Calculations on orthorhombic Al2SiO5 in #58 (+1.5% uniaxial strain along [001]) with rigid-ion Morse (force field) yield an energy relative to the unstrained cell of 1.924 meV/atom and a uniaxial stress, positive in tension of 3.875 GPa. Calculations on cassiterite (SnO2) (+2% biaxial strain in the (110) plane, other dimensions held) with SevenNet-0 (machine-learned potential) (remark: without LO-TO splitting) yield a highest zone-center phonon of 655 cm⁻¹. In experiments on unstrained SnO2 (rutile, P42/mnm), the highest zone-centre phonon is 777 cm⁻¹ (single crystal, B2g mode). Calculations on orthorhombic Ta2O5 in #65 (+1.5% uniaxial strain along [100]) with GGA-PBEsol yield a longest distance from O to its first shell of neighbours of 2.180 Å and a mean transverse strain of -0.421 %. With PET-OMat-S (machine-learned potential), we obtain for MnFe6Pt in P4/mmm a shear modulus (Hill average) of 52.61 GPa, a Young's modulus (Hill average) of 131.9 GPa, an elastic constant C11 of 184.5 GPa, an elastic constant C12 of 8.39 GPa, an elastic constant C13 of 79.55 GPa and an elastic constant C33 of 101.2 GPa. With HSE03, we obtain for monoclinic ScTaCl8 in #3 a calculated smallest direct gap of 2.961 eV. With PET-OMAD-S (machine-learned potential), we obtain for orthorhombic Pt3Cd3Ge2 in #25 (remark: doubtful: it relaxed to a cell whose proportions differ from the given one's by over 8%) a formation energy of -0.11 eV per atom. Calculations on tetragonal FeIr2Ni in #123 with GGA-PBE yield a volume of 13.0 Å³ per atom. Calculations on zinc-blende ScN with GGA-PBE yield a density of 3.356 g/cm³, a mean distance to the nearest neighbour of 2.116 Å, a lattice constant a of 4.887 Å and a mean distance from the Sc site to its 4 nearest neighbours of 2.116 Å. Experiment gives ScN (cubic, Fm-3m) a density of 4.21 g/cm³ (theoretical (fully dense) density). Calculations on delafossite CuInO2 (-0.8% biaxial strain in the (10-10) plane) with GGA-PBE yield a strain normal to the (10-10) plane of 0.799 %. With DFT-LDA, we obtain for AuInO2 in R-3m a volume of 14.3 Å³ per atom. Calculations on an ultrathin sheet of WMoS4 (+3.2% uniaxial strain along a shortest lattice vector) with r²SCAN+rVV10 yield an energy relative to the unstrained cell of 12.14 meV/atom and a uniaxial stress, positive in tension of 4.024 N/m. With HSE, we obtain for NaLaPI in P4/mmm a calculated band gap of 0.71 eV. Calculations on hexagonal LaPt5 in #191 with r²SCAN yield a volume of 18.7 Å³ per atom. In the lab, it shows a volume of 18.42 Å³/atom (diffraction). With DFT-LDA, we obtain for ZrCoBi in F-43m (-0.75% uniaxial strain along [110]) (remark: without LO-TO splitting) a highest zone-center phonon of 234 cm⁻¹. Calculations on orthorhombic Hf2SnGeO8 in #71 (at 10 GPa) with r²SCAN yield a calculated smallest direct gap of 2.945 eV. Calculations on RuRh in C2 (at 4 GPa) with GGA-PBE yield a density of states within about 0.2 eV of the Fermi level of 0.946 states/eV per atom. Calculations on NaScF4 in P-6 (-1% biaxial strain in the (11-20) plane) with PET-OMat-S (machine-learned potential) yield a volume of 11.0 Å³ per atom. Measurements on unstrained NaScF4 (P31) find a volume of 12.50 Å³/atom (293 K, diffraction). With GGA-PBEsol, we obtain for tetragonal Mg5Cd3S8 in #81 (+1% uniaxial strain along [100], other dimensions held) a calculated smallest direct gap of 2.317 eV. Calculations on tetragonal YErV2O8 in #82 (+3% biaxial strain in the (001) plane) with HSE yield a largest spin moment on one atom of 2.958 μB. With r²SCAN, we obtain for rhombohedral Bi2FeAlO6 in #148 (+2% biaxial strain in the (0001) plane, other dimensions held) a magnetic moment of 0.50 μB per atom. Calculations on an ultrathin sheet of GeSc2Se2Te2 (-0.5% biaxial strain in its plane) with rev-vdW-DF2 yield a density of states within about 0.2 eV of the Fermi level of 0.285 states/eV per atom, an energy relative to the unstrained cell of 0.383 meV/atom and a mean in-plane stress, positive in tension of -0.607 N/m. Calculations on tetragonal La2VCrO6 in #123 with GGA-PBE yield a magnetic moment of 0.48 μB per atom. With LAK, we obtain for cubic Ir3Ge7 in #229 a calculated band gap of 0.00 eV. In the lab, Ir3Ge7 (Im-3m) shows a band gap of 0 eV (a metal, no gap). Calculations on SnGe2Si3N8 in Pm (+3.6% biaxial strain in the (001) plane) with GGA-PBE (remark: doubtful) yield a hole mass (harmonic mean over directions) of 1.404 m_e. With r²SCAN, we obtain for Ti3NbSi2C2 in Pmmm (at 16 GPa) a density of states within about 0.2 eV of the Fermi level of 0.363 states/eV per atom. With DFT-LDA, we obtain for cubic CdBeV4O8 in #216 a density of states within about 0.4 eV of the Fermi level of 0.527 states/eV per atom, a spin polarisation near the Fermi level of 6.29 % and a largest spin moment on one atom of 0.462 μB. With GW (G0W0 from PBE), we obtain for tetragonal BaSrO2 in #123 (at 12 GPa) a calculated smallest direct gap of 3.111 eV. Calculations on Sb in Pm-3m with GGA-PBEsol yield a mean Fermi velocity of 16.21 10⁵ m/s, a shear modulus (Hill average) of 23.71 GPa, a Young's modulus (Hill average) of 63.41 GPa, an elastic constant C11 of 158.6 GPa, an elastic constant C12 of 18.07 GPa and an elastic constant C44 of 9.05 GPa. Experimentally, Sb (R-3m) has a shear modulus of 20.4 GPa and a Young's modulus of 77.9 GPa (298 K). With GGA-PBEsol, we obtain for hexagonal Ti2SiC in #187 a volume of 12.9 Å³ per atom. With MS2, we obtain for rock-salt AgF a mean Fermi velocity of 2.081 10⁵ m/s. With DFT-LDA, we obtain for orthorhombic FeAs2 in #58 a density of 7.881 g/cm³, a mean distance to the nearest neighbour of 2.314 Å, a lattice constant a of 5.219 Å, a lattice constant b of 5.874 Å, a lattice constant c of 2.827 Å and a mean distance from the Fe site to its 6 nearest neighbours of 2.330 Å. As measured, it has a density of 7.4 g/cm³ (loellingite) and a = 5.3, b = 5.984, c = 2.882 Å (diffraction, on the paper's own axes). With SevenNet-l3i5 (machine-learned potential), we obtain for rhombohedral In4PAs2Sb in #160 a bulk modulus of 44 GPa.